Calculated properties

| formula | symmetry | system | experiment | theory | remark | result |
|---|---|---|---|---|---|---|
| strontium cadmium phosphide SrCd2P2 | P-3m1, #164 | - | band gap = 1.29 eV (a direct gap, at 298 K, by photoluminescence, on a powder) | DD-RSH-CAM with spin-orbit coupling | - | computed band gap 1.48 eV |
| hexagonal MnNiGa | P6_3/mmc, #194 | - | - | r2SCAN, from the Fermi surface | - | mean plasma frequency 5.99 eV |
| intermetallic HfTaBe4 | P6/mmm, #191 | - | - | DFT (r2SCAN) | - | volume 12.2 Å³/atom |
| intermetallic Mg17AuAl11 | Cm, #8 | - | - | DFT (r2SCAN) | - | bulk modulus 57 GPa |
| intermetallic ScNi | Pm-3m, #221 | - | - | DFT (r2SCAN) | - | bulk modulus 117 GPa |
| intermetallic TiTa14W | Cmmm, #65 | - | - | DFT-PBEsol | - | shear modulus 68 GPa; Young's modulus 185 GPa |
| scandium indium telluride Sc10In3Te3 | P-62m, #189 | (0001) surface | - | DFT (r2SCAN) | on the Sc side of (0001), next to Sc | energy of H2O's fragments side by side in r2SCAN -2.92 eV |
| Ca3Ga3TaSi2O14 | P321 | - | - | r2SCAN, of the electrons alone, at long wavelengths | - | birefringence 0.069; refractive index 1.811 |
| yttrium scandium oxide YSc3O6 | Ia-3, #206 | oxygen-site nitrogen | - | the study of a defect (r2SCAN, against HSE06's band edges) | - | defect's formation energy in mid-gap, under the growth that favours it 1.73 eV |
| cesium iodide CsI4 | P2_1/c, #14 | - | - | r2SCAN+rVV10 | - | bulk modulus 12 GPa |
| intermetallic Cr3Ni12Zn | P4/mmm, #123 | (114) surface | - | DFT-PBEsol | - | surface energy 2.39 J/m2 |
| Cd4TeSe3 | Pmm2 | - | - | G0W0@r2SCAN (with r2SCAN's spin-orbit coupling added) | - | computed excess of the least direct gap over the band gap by G0W0 with spin-orbit coupling 0.00 eV |